DFT results

When As substituting for Se (next to 3 Mo) in TiMoSe4 in P-6m2 (1 in 16) is calculated with PBE+D3(BJ), the density of states within about 0.4 eV of the Fermi level is 0.453 states/eV per atom.

When the (001) surface of TiO2(B) in C2/m (12.5 Å film) is calculated with PBEsol, the ionization energy is 6.97 eV. Experimentally, TiO2 (P42/mnm) has an ionisation energy of 7.36 eV (single crystal, (001) face, photoelectron spectroscopy).

When $\mathrm{Fe_{S}}$[0] in iron pyrite (FeS$_{2}$) (24-atom cell) is calculated with r2SCAN, the net spin moment of the cell is 2 μB and the largest spin moment on one atom is 2.491 μB.

When a (101) slab of CuAl2-type CrSb$_{2}$ (6.5 Å film) is calculated with r2SCAN, the density of states within about 0.2 eV of the Fermi level is 0.518 states/eV per atom, the spin polarisation near the Fermi level is 14.05 % and the largest spin moment on one atom is 3.465 μB.

When the (11-20) surface of RbAsF6 in R-3 (11.7 Å film) is calculated with PET-MAD-S 1.6+D3(BJ) (machine-learned potential), the surface energy is 0.21 J/m².

When ZrHf3N4 in C2/m is calculated with PBEsol, the density of states within about 0.4 eV of the Fermi level is 0.303 states/eV per atom.

When a two-dimensional (2D) nanosheet of 1T-HfSe$_{2}$ (1 layer) is calculated with MACE-MPA-0+D3(BJ) (machine-learned potential), the cleavage energy is 0.44 J/m².

We ran rev-vdW-DF2 on a two-dimensional (2D) nanosheet of GeO in P4/nmm (1 layer) (remark: doubtful) and found that its hole mass (harmonic mean over directions) is 7.211 m_e.

We ran SevenNet-l3i5 (machine-learned potential) on BaCa2PbO in P4/mmm and found that its shear modulus (Hill average) is 18.16 GPa, its Young's modulus (Hill average) is 46.30 GPa and its highest zone-centre vibration of the computed cell is 242.4 cm⁻¹.

We ran PBEsol on a sheet of HfTaS2Se2 in Pm (thickness of 2 layers) and found that its density of states within about 0.2 eV of the Fermi level is 0.349 states/eV per atom.

When a (010) slab of PtNiGeSi in Pmc2$_{1}$ (11.8 Å film) is calculated with PET-OMat-S (machine-learned potential), the surface energy is 1.50 J/m².

We ran PET-OMat-S (machine-learned potential) on $\mathrm{Li_{i}}$[0] in In$_{2}$Ga$_{2}$SSe$_{3}$ in P3m1 (32-atom cell, from the pure elements) (remark: doubtful: it includes the strain energy of another functional's geometry) and found that its formation energy is -1.00 eV.

When $\mathrm{Cu_{i}}$[0] in Ga$_{8}$Se$_{5}$S$_{3}$ in P3m1 (48-atom cell, from the pure elements) is calculated with MACE-MPA-0+D3(BJ) (machine-learned potential), the formation energy is 0.96 eV.

When a (110) slab of chalcopyrite CuAlTe$_{2}$ (4.2 Å film) is calculated with HSE06, the calculated band gap is 2.51 eV. As measured, bulk CuAlTe2 (I-42d) has a band gap of 2.06 eV.

We ran PBEsol on a (010) slab of Ga$_{3}$As$_{2}$Sb in Imm2 (6.2 Å film) and found that its work function is 4.64 eV.

We ran PBE on BeGeAs2 in R3m and found that its density of states within about 0.2 eV of the Fermi level is 0.057 states/eV per atom.

When a (110) slab of Heusler MnNi$_{2}$Sb (8.4 Å film) is calculated with WC, the density of states within about 0.2 eV of the Fermi level is 0.653 states/eV per atom, the spin polarisation near the Fermi level is -10.50 % and the largest spin moment on one atom is 3.741 μB.

We ran RPBE on CoTi in Pm-3m and found that its calculated band gap is 0.00 eV. As measured, it has a band gap of 0 eV (a metal, no gap).

We ran PET-OMat-S (machine-learned potential) on ZnCdTe$_{2}$ in P$\bar{4}$m2 and found that its shear modulus (Hill average) is 17.12 GPa, its Young's modulus (Hill average) is 44.67 GPa, its energy of mixing from CdTe and ZnTe in the F-43m structure is 9.596 meV/atom, its Poisson's ratio (Hill average) is 0.304, its longitudinal speed of sound in a polycrystal is 3.335 km/s and its transverse speed of sound in a polycrystal is 1.768 km/s.

When a (110)-cut slab of BP (about 10 Å thick) is calculated with HSE06@PBE, the calculated band gap is 1.29 eV.

When a two-dimensional (2D) nanosheet of Nb$_{2}$S$_{3}$Te in Pmn2$_{1}$ (2 layers) is calculated with PBEsol, the density of states within about 0.2 eV of the Fermi level is 0.760 states/eV per atom.

When a (010) slab of FeCoNi in Imm2 (3.5 Å film) is calculated with PBEsol, the density of states within about 0.2 eV of the Fermi level is 1.532 states/eV per atom, the spin polarisation near the Fermi level is -77.44 % and the largest spin moment on one atom is 2.804 μB.

We ran PBE0@PBE on a two-dimensional (2D) nanosheet of WMoS$_{4}$ in Pmma (1 layer) and found that its ionization energy is 6.39 eV.

We ran HSE06 on $\mathrm{F_{O}}$ in anti-CdCl2-type Cs$_{2}$O in R$\bar{3}$m (under +2% of biaxial strain in the (0001) plane, 14.3% F) and found that its largest spin moment on one atom is 0.004 μB.

We ran PBE on Pb4Zr2HfTiO12 in Amm2 (remark: doubtful) and found that its hole mass (harmonic mean over directions) is 0.581 m_e.

We ran PBEsol on a (010) slab of SnGe$_{5}$ in Imm2 (6.2 Å film, hydrogen-capped) and found that its electron affinity is 3.76 eV.

When a (100) slab of Cd$_{2}$SeTe in Pmn2$_{1}$ (4.4 Å film) is calculated with PBEsol+D3(BJ), the electron affinity is 3.34 eV.

When MgIn in R$\bar{3}$m is calculated with PBEsol, the lattice constant a is 3.328 Å, the lattice constant c is 14.36 Å, the density is 5.030 g/cm³, the mean distance to the nearest neighbour is 3.070 Å and the mean distance from In to its 12 nearest neighbours is 3.199 Å.

When $\mathrm{V_{Al}}$[0] (site 2 of 4) in Ga$_{4}$Al$_{4}$P$_{7}$As in P3m1 (48-atom cell, from the pure elements) is calculated with LDA (remark: doubtful: it includes the strain energy of another functional's geometry), the formation energy is 5.12 eV.

We ran PBEsol on a (101) slab of C16 Zr$_{2}$Rh (10.5 Å film) and found that its work function is 3.83 eV.

We ran PBE on a neutral Co vacancy in PtCoO2 in R-3m (28-atom cell) and found that its density of states within about 0.4 eV of the Fermi level is 0.467 states/eV per atom.

When LaBiAl$_{2}$O$_{6}$ in I$\bar{4}$2m is calculated with HSE06@PBE, the calculated smallest direct gap is 4.070 eV.